1. rock salt InSb (space group Fm-3m), under biaxial strain of +1% in the (001) plane: GGA-PBEsol volume 27.9 Å³ per atom; vs observed: unstrained InSb (F-43m): volume = 34.12 Å³/atom (diffraction)
2. BaCoSnS4 (space group I-4): SevenNet-0 (machine-learned potential) volume 26.1 Å³ per atom
3. Cd4SSeTe2 (space group Pm): PET-MAD-S 1.6 (machine-learned potential) volume 31.0 Å³ per atom
4. Sn3GeSi2N8 (space group Pm), +3% biaxial strain in the (001) plane: MACE-MPA-0 (machine-learned potential) volume 14.4 Å³ per atom
5. CsGaS2-mC16 (space group C2/c), +1% uniaxial strain along [010]: GGA-PBE volume 33.3 Å³ per atom; vs observed: unstrained CsGaS2 (C2/c): volume = 30.83 Å³/atom (diffraction)
6. Sn5SiC6 (space group P31m): MACE-MPA-0 (machine-learned potential) volume 15.3 Å³ per atom
7. ordered Hf0.5Ti0.5O2 (space group P4/mmm): SevenNet-0 (machine-learned potential) volume 10.1 Å³ per atom
8. Cr3RuAg4B2 (space group P4/mbm): GGA-PBE volume 14.8 Å³ per atom